| crystal | symmetry | case | theory | remark | result | measured |
|---|---|---|---|---|---|---|
| monoclinic Al1 Ga1 In2 O1 S5 | #8 | -1.2% uniaxial strain along [010] | r²SCAN | - | lattice constant a 15.55 Å; lattice constant b 3.541 Å; lattice constant c 7.186 Å; density 4.356 g/cm³; mean distance to the nearest neighbour 2.268 Å; shortest distance from S to its first shell of neighbours 2.248 Å | - |
| rhombohedral Al2 Ni3 P1 | #166 | - | PET-OMat-S (machine-learned potential) | - | shear modulus (Hill average) 57.45 GPa; Young's modulus (Hill average) 154.0 GPa; elastic constant C11 233.7 GPa; elastic constant C12 119.7 GPa; elastic constant C13 102.0 GPa; elastic constant C33 339.6 GPa | - |
| CsI | Fm-3m | - | PBEsol | - | density 3.879 g/cm³; mean distance to the nearest neighbour 3.817 Å; lattice constant a 7.634 Å; mean distance from the I site to its 6 nearest neighbours 3.817 Å | a = 7.66 Å (β, rock-salt); CsI (cubic, Pm-3m): density = 4.51 g/cm³ (298 K) |
| WC-type vanadium(IV) carbide | - | -2% biaxial strain in the (0001) plane | WC | - | net moment 0.28 μB per atom | - |
| cubic Cd1 Mg2 Sn1 | #216 | - | PBE | doubtful | density of states within about 0.2 eV of the Fermi level 0.421 states/eV per atom | - |
| monoclinic La1 O6 Sc2 Y1 | #8 | - | GW (G0W0@PBE) | - | computed smallest direct gap 4.990 eV | - |
| trigonal Ca1 Mg1 Te2 | #156 | +2.4% biaxial strain in the (0001) plane | PBEsol | - | strain normal to the (0001) plane -3.351 % | - |
| trigonal Ag1 Al1 S5 Sb2 | #156 | - | LDA | - | energy of formation -0.47 eV per atom | - |
| rock-salt caesium chloride | #225 | +1% biaxial strain in the (001) plane | PET-OMAD-S (machine-learned potential) | - | energy relative to the unstrained cell 0.862 meV/atom; mean in-plane stress, positive in tension 0.320 GPa | - |
| rhombohedral zinc germanium dinitride | #160 | -2% uniaxial strain along [0001] | MACE-MPA-0+D3(BJ) (machine-learned potential) | - | energy relative to the unstrained cell 4.120 meV/atom; uniaxial stress, positive in tension -5.637 GPa | - |
| Be2LuN2Cl | P-6m2 | - | PBE | - | density 6.168 g/cm³; mean distance to the nearest neighbour 1.993 Å; lattice constant a 3.090 Å; lattice constant c 8.352 Å; mean distance from the Lu site to its 6 nearest neighbours 2.334 Å | - |
| trigonal Mo1 Se2 Ti1 | #164 | - | rSCAN | - | density of states within about 0.2 eV of the Fermi level 0.740 states/eV per atom; mean Fermi velocity 3.670 10⁵ m/s | - |
| wurtzite GaN | P63mc | - | AM05 | - | shear modulus (Hill average) 107.2 GPa; Young's modulus (Hill average) 269.1 GPa; elastic constant C11 338.9 GPa; elastic constant C12 122.8 GPa; elastic constant C13 88.59 GPa | shear modulus = 123 GPa (isotropic average of measured elastic constants), Young's modulus = 294 GPa, C11 = 374 GPa (wurtzite), C12 = 145 GPa (wurtzite), C13 = 110 GPa (wurtzite, 298 K) |
| hexagonal Cr1 Ge3 La1 | #194 | -1% biaxial strain in the (0001) plane | PBEsol | - | volume 18.1 Å³ per atom | unstrained Cr1 Ge3 La1 (P63/mmc): volume = 19.20 Å³/atom (295 K, diffraction) |
| orthorhombic Hf1 O4 Zr1 | #59 | on the lattice of ZrTiO4 | revTPSS | doubtful | hole mass (harmonic mean over directions) 1.125 m_e | - |
| L12 PdCu3 | #221 | - | PBE+D2 | - | density of states within about 0.2 eV of the Fermi level 0.378 states/eV per atom; mean Fermi velocity 6.976 10⁵ m/s | - |